Calculated properties

In the lab, SrTiO3 (cubic perovskite, Pm-3m) shows an ionisation energy of 7.5 eV ((001) face, photoelectron spectroscopy).
Task: estimate the DFT (PBE) result for the (100) surface of tetragonal SrTiO3 (I4/mcm) (5.6 Å film).
Answer: ionization energy 5.43 eV

Task: estimate the rSCAN result for orthorhombic In2GaP3 (0 1 0) (Imm2) (12.1-Å-thick slab).
Answer: ionization energy 5.36 eV

Q: What does PBE+D3(BJ) give for an ultrathin sheet of monoclinic ScBiSb2Se3Te3 (Pm) (1 layer thick) (remark: doubtful)?
A: The ionization energy is 5.48 eV.

Task: estimate the HSE06@PBE result for m-zirconia (0 1 0) (5.2-Å-thick slab).
Answer: ionization energy 5.09 eV

In experiments on the (110) surface of ZnS (F-43m), the ionisation energy is 7.5 eV ((110) face, photoemission).
Q: What does PBEsol+D3 give for zinc blende ZnS (1 1 0) (7.6-Å-thick slab)?
A: The ionization energy is 6.06 eV.

Task: estimate the HSE06@PBE result for trigonal CdZn2Se3 (11-20) (P3m1) (8.3-Å-thick slab).
Answer: ionization energy 6.38 eV

Task: estimate the r2SCAN meta-GGA result for an ultrathin sheet of SnGeRhVTe6 (remark: doubtful).
Answer: ionization energy 4.95 eV

Task: estimate the PBEsol+D3(BJ) result for an ultrathin sheet of rhombohedral BiSbSe2Te (R3m) (2 layers thick).
Answer: ionization energy 5.19 eV